Computed values

Au$_{6}$InSn$_{3}$ in Cmc2$_{1}$ / r2SCAN meta-GGA / volume 21 Å³ per atom
Zr$_{2}$IrPtSi$_{2}$ in Pmn2$_{1}$ / r2SCAN meta-GGA / volume 16 Å³ per atom
CoCuAl$_{2}$ in Cmme / DFT (PBEsol) / volume 12 Å³ per atom
ZrTe3 in P21/m / r2SCAN+D3(BJ) / volume 30 Å³ per atom; vs experiment: volume = 28.95 Å³/atom (293 K, diffraction)
IrIn in C2/m / PET-MAD-S 1.6 (machine-learned potential) / volume 18 Å³ per atom
Sc$_{4}$AsSe$_{3}$ in I4/mmm / r2SCAN meta-GGA / volume 21 Å³ per atom
BaSrPo$_{2}$ in P4/mmm / PBEsol+D3 / volume 40 Å³ per atom
Cs$_{2}$InBr$_{2}$Cl$_{3}$ in Fmm2 / r2SCAN meta-GGA / volume 39 Å³ per atom
Sn$_{2}$SSe$_{3}$ in Pmn2$_{1}$ / rev-vdW-DF2 / volume 26 Å³ per atom
Y2ScZn in P4mm / DFT (PBEsol) / volume 25 Å³ per atom
AgLiCdSiS$_{4}$ in I$\bar{4}$ / DFT (PBEsol) / volume 21 Å³ per atom
Cs$_{4}$CuAg$_{3}$O$_{4}$ in Fmm2 / vdW-DF3-opt1 / volume 25 Å³ per atom
BaPtPdAl$_{2}$ in Cmme / MACE-MPA-0 (machine-learned potential) / volume 22 Å³ per atom
CsLi$_{2}$Sb in Pmmn / DFT (PBEsol) / volume 31 Å³ per atom
Cr$_{2}$Fe$_{4}$AlGa in P$\bar{4}$m2 / r2SCAN meta-GGA / volume 13 Å³ per atom
BaPb$_{2}$Br$_{3}$I$_{3}$ in P$\bar{6}$ / DFT (PBEsol) / volume 32 Å³ per atom
AgInSe$_{2}$ in C2/m / PET-OMAD-S (machine-learned potential) / volume 22 Å³ per atom; vs experiment: AgInSe2 (I-42d): volume = 27.27 Å³/atom (diffraction)
YB$_{6}$ in Pm$\bar{3}$m / MACE-MPA-0 (machine-learned potential) / volume 10 Å³ per atom
Tl2O2ClBr in Pmm2 / rVV10 / volume 23 Å³ per atom
RbAlF2Cl2 in P4/mmm / SCAN+rVV10 / volume 19 Å³ per atom
Ba$_{2}$ZrMnO$_{6}$ in Fm$\bar{3}$m / LDA+U (remark: not the ground state) / volume 13 Å³ per atom
Mg$_{2}$Cd$_{2}$S$_{3}$Se in Pmmm / MACE-MPA-0 (machine-learned potential) / volume 20 Å³ per atom
ReGaSi in P4/nmm / r2SCAN meta-GGA / volume 14 Å³ per atom
Fe$_{7}$InN$_{2}$ in Fm$\bar{3}$m / SevenNet-l3i5 (machine-learned potential) / volume 11 Å³ per atom